[r2SCAN] Zn2P (space group P-3m1, #164): bulk modulus K = 65 GPa
[r2SCAN] Sr3SnSeS3 (space group R3m), (10-11) surface: specific surface energy = 0.42 J/m2
[r2SCAN] RaSi3O7 (space group P21, #4): self-trapping energy EST of a hole = 1.13 eV, depth of the hole polaron level = 2.62 eV
[HSE06] rutile germanium dioxide: mean atomic volume = 9.3 A^3/atom [measured: volume 9.20 Å³/atom (diffraction)]
[r2SCAN] Ta2MnLiO6 (space group R3, #146): ΔHf = -2.68 eV/atom
[r2SCAN] Ga2AgLiO4 (space group P-3m1, #164), (01-11) surface plane: specific surface energy = 1.02 J/m2
[r2SCAN] ordered TiSe1.5S0.5 (space group R-3m, #166), (01-15) surface plane: specific surface energy = 0.51 J/m2
[r2SCAN] CaPd2O5 (space group Pbam), interstitial He (remark: in a cell of 32 atoms): binding energy of an extra helium atom to the host lattice = -1.05 eV, volume occupied by a single inserted He atom = 5.6 Å3